GW (G0W0 from PBE) run on ordered Mg0.5Zn0.5O in R-3m, No. 166 finished: calculated energy gap = 4.2 eV [experimental value: Mg0.5Zn0.5O (alloy, P63mc): band gap 4.5 eV (film)]
DFT (PBEsol) run on yttrium orthoaluminate in Imma, No. 74, +1.5% strain along the [001] axis, no transverse cell relaxation finished: total (electronic + ionic) dielectric constant = 24 [experimental value: unstrained YAlO3 (Pnma): static permittivity 16 (298 K)]